NiAs-type baria (P63/mmc, no. 194) by r2SCAN+rVV10 → average volume per atom 20 Å^3/atom
Rb2HgO2 (I4/mmm, no. 139) by HSE06 → average volume per atom 25 Å^3/atom; vs measured: volume 24.20 Å³/atom (diffraction)
Ga2GeSe2 (P3m1, no. 156) by r2SCAN+rVV10 → average volume per atom 24 Å^3/atom
cadmium carbodiimide (R-3m, no. 166) by r2SCAN+rVV10 → average volume per atom 13 Å^3/atom; vs measured: volume 13.10 Å³/atom (diffraction)
Cd3Se2Br2 (P-4m2) by r2SCAN+rVV10 → average volume per atom 30 Å^3/atom
NaVO3 (Ama2) by r²SCAN → average volume per atom 15 Å^3/atom; vs measured: NaVO3 (Cc): volume 13.74 Å³/atom (diffraction)
Mg2PdAl (P63/mmc) by GGA-PBEsol → average volume per atom 18 Å^3/atom
La3NiPd4 (P-6) by r²SCAN → average volume per atom 22 Å^3/atom
KAsSe2 (Ama2, no. 40) by r²SCAN → average volume per atom 35 Å^3/atom; vs measured: KAsSe2 (P1): volume 30.79 Å³/atom (diffraction)
BeAl2Te4 (I-4, no. 82) by r2SCAN+rVV10 → average volume per atom 29 Å^3/atom
perovskite potassium zinc trifluoride by r2SCAN+rVV10 → average volume per atom 13 Å^3/atom; vs measured: volume 13.29 Å³/atom (diffraction)
Zn3AlPS3 (R3m) by GGA-PBE → average volume per atom 20 Å^3/atom
Zr3Ga (Pnma, no. 62) by GGA-PBE → average volume per atom 22 Å^3/atom
YMg2Pt (Fm-3m) by r²SCAN → average volume per atom 19 Å^3/atom
B2 CoAl (Pm-3m) by r²SCAN → average volume per atom 11 Å^3/atom
Li3Au2I5 (C2221, no. 20) by r2SCAN+rVV10 → average volume per atom 33 Å^3/atom
Li2PdO3 (C2/m) by r²SCAN → average volume per atom 9 Å^3/atom
KGeBrCl2 (Pna21, no. 33) by r²SCAN → average volume per atom 30 Å^3/atom
caesium tin iodide (Pmmm, no. 47) by r²SCAN → average volume per atom 47 Å^3/atom; vs measured: CsSnI3 (Pnma): volume 43.59 Å³/atom (300 K, diffraction)
FeNi2P2 (C2/m, no. 12), without spin polarization by r²SCAN → average volume per atom 11 Å^3/atom
PbCu2HgS4 (I-42m, no. 121) by HSE06 → average volume per atom 22 Å^3/atom
SrCuSb (P63/mmc, no. 194) by r2SCAN+rVV10 → average volume per atom 26 Å^3/atom
Na2TiMo3O12 (R3, no. 146) by r²SCAN → average volume per atom 12 Å^3/atom
PmErCl6 (P-6, no. 174) by r²SCAN → average volume per atom 24 Å^3/atom